formula	space group	case	method	remark	cell volume per atom [A^3/atom]	lab value
caesium auride	Fm3̄m	-	r2SCAN	-	48.2	CsAu (Pm-3m): volume 38.71 Å³/atom (diffraction)
CGe₁₂Si₃	P3m1	-	BEEF-vdW	-	22.0	-
Na4AgF4Br	Cm	-	HSE06	-	16.6	-
RbKZnSn	P2₁/m	(001) in-plane biaxial strain of +2.4%	CHGNet 0.3.0+D3(BJ) (machine-learned potential)	doubtful: it relaxed to a cell whose proportions differ from the given one's by over 8%	35.5	-
Co2Cu5Ni	P2/m	-	HSE06	doubtful: the cell isn't fully relaxed	12.1	-
GdCuMnGe₂	I4̄m2	-	r2SCAN	-	17.6	-
Pd7Cd	Fm-3m	+2.4% uniaxial strain along [110]	MACE-MPA-0 (machine-learned potential)	-	16.1	-
MoSi2-type Au₂Al	-	(001) in-plane biaxial strain of -1%	HSE06	-	16.3	-
ScAg₃As₂O₈	C2/m	[010] axis strained uniaxially by +2%	MACE-MPA-0 (machine-learned potential)	-	14.3	-
Al₂NP	R3m	-	vdW-DF-C09	-	15.3	-
In₄AsPSb₂	I4̄	-	MACE-MPA-0 (machine-learned potential)	-	31.7	-
actinium sesquioxide	P3̄m1	P = 8 GPa	HSE06	-	17.0	Ac2O3 (P-3m1) at ambient pressure: volume 18.16 Å³/atom (diffraction)
ScZrAl	I4mm	-	OFR2	-	20.6	-
Sc₆SnSi₂Te₃	C2/m	-	r2SCAN	-	24.1	-
normal spinel magnesium aluminium oxide	-	(110) in-plane biaxial strain of -3%	r2SCAN	-	9.0	unstrained MgAl2O4 (Fd-3m): volume 9.42 Å³/atom (diffraction)
Li₂Ba₂PAs	P6̄m2	-	LDA	-	24.9	-
Ti4Si3Ge	Cm	-	PBEsol	-	14.8	-
Mg₂ZrIn	P4/mmm	-	r2SCAN+SOC	-	21.4	-
Cr₃WSb₈	P422	(110) in-plane biaxial strain of -1.2%	r2SCAN	-	21.5	-
In4SbAs3	Pm-3m	-	r2SCAN	-	24.4	-
Al₅P₄As	I4̄m2	P = 1 GPa	PBEsol	-	20.7	-
monoclinic diarsenic triselenide	P2₁/c	(010) in-plane biaxial strain of +2.25%	rVV10	-	27.5	unstrained As2Se3 (P21/c): volume 25.93 Å³/atom (diffraction)
Li₂TeI₆	P3̄1m	-	rVV10	-	35.0	-
Sr8RuIr3	Pm-3m	-	TM	-	31.1	-
Fe3Ni3SbAs2	P-62m	-	r2SCAN	not the ground state	13.8	-
A15 Ta₃Au	-	(001) in-plane biaxial strain of -1%	r2SCAN	-	17.4	unstrained Ta3Au (Pm-3n): volume 17.78 Å³/atom (diffraction)
MgTiPtIr	F4̄3m	-	PET-OMat-S (machine-learned potential)	-	15.4	-
In2LuAlS6	R3	-	r2SCAN	-	21.3	-
KGeO3	P4mm	-	PBEsol	-	14.0	-
RuCuP	F-43m	-	r2SCAN	-	13.4	-
Ga₄NP₂Bi	Pmm2	-	PET-OMAD-S (machine-learned potential)	-	19.9	-
HfIr₄Al₃	P4/mmm	-	PBEsol	-	14.4	-